DFT results

G0W0@r²SCAN run on SrHfO3 (Pnma), on the r2SCAN structure finished: theoretical Eg (direct) = 6.58 eV [lab value: SrHfO3 (Pnma): band gap 6.1 eV (film, spectroscopic ellipsometry)]
PBE+D3 run on rocksalt RbF (Fm-3m, #225) finished: theoretical Eg (direct) = 5.73 eV [lab value: band gap 10.35 eV (NaCl structure)]
HSE06+D3 run on chalcopyrite ZnSiAs2 (I-42d, #122) finished: theoretical Eg (direct) = 1.70 eV [lab value: smallest direct gap 2.12 eV (chalcopyrite, 300 K, A transition, pseudodirect material)]
HSE06 run on Cs3Nb2AsSe11 (Cc, #9) finished: theoretical Eg (direct) = 2.10 eV
B3LYP run on orthorhombic LuFeO3, after r2SCAN+U structural relaxation finished: theoretical Eg (direct) = 3.57 eV [lab value: optical gap 2.06 eV (taking the gap as direct, at an unstated temperature, from a Tauc plot of absorbance, on a powder)]
PBE run on Hg3AsS4Br (P6_3mc, #186) finished: theoretical Eg (direct) = 1.66 eV
r²SCAN0 run on Ag2GeS3 (Cmc21) finished: theoretical Eg (direct) = 2.90 eV [lab value: smallest direct gap 2.13 eV (powder, UV-vis diffuse reflectance)]
HSE06 run on cubic perovskite KNbO3 finished: theoretical Eg (direct) = 3.56 eV